Li2PbCl6 (R3)
functional: r²SCAN+rVV10
calculated band gap: 1.92 eV

trigonal Ca₂SnS₃ (P3̄m1)
functional: HSE06
calculated band gap: 2.25 eV

orthorhombic Zr₂SeBr₅ (Amm2)
functional: rev-vdW-DF2
calculated band gap: 0.00 eV

sulvanite Cu3NbSe4 (P-43m)
functional: r2SCAN
calculated band gap: 1.54 eV
experiment: band gap 2.14 eV (powder, optical absorption)

monoclinic Nb₅Sb₂Te₂ (C2/m)
functional: r2SCAN
calculated band gap: 0.00 eV

trigonal Cs₂Ag₃BH₄ (P3m1)
functional: r²SCAN+rVV10
calculated band gap: 0.00 eV

ScAs2O4Cl (Amm2)
functional: r2SCAN
calculated band gap: 2.46 eV

orthorhombic K₂AsP₂ (Fmmm)
functional: HSE06
calculated band gap: 1.15 eV

trigonal Ba₃Mg₄Cd₂As₆ (P31m)
functional: HSE06
calculated band gap: 1.60 eV

tetragonal YRh₂Si₂ (I4/mmm)
functional: r2SCAN
calculated band gap: 0.00 eV

vacancy-ordered layered perovskite Cs₃Bi₂Br₉
functional: HSE06
calculated band gap: 3.13 eV
experiment: optical gap 2.84 eV (spectroscopic ellipsometry)

monoclinic Sc(CN₂)F (C2/c)
functional: HSE06
calculated band gap: 4.80 eV

orthorhombic AgMgVO₄ (Cmcm)
functional: r²SCAN+rVV10
calculated band gap: 2.39 eV

orthorhombic TlI₃ (Pnma)
functional: HSE06
calculated band gap: 2.21 eV

Sc2SbO2 (I4/mmm)
functional: r²SCAN+rVV10
calculated band gap: 0.00 eV

tetragonal Ga₄GeSiTe₂ (I4̄)
functional: DD-RSH-CAM with spin-orbit coupling
calculated band gap: 1.18 eV